Simulation summary

The (110) surface of AlSb (F-43m) (8.8 Å film) was studied in LAK, where its electron affinity equals 3.91 eV. As measured, it has an electron affinity of 3.6 eV ((110) face, photoelectric threshold minus the band gap). Within DFT-PBE, the (110) face of cubic cadmium telluride (film thickness 9.3 Å) is found to have an electron affinity of 3.95 eV. As measured, CdTe (F-43m) has an electron affinity of 4.28 eV.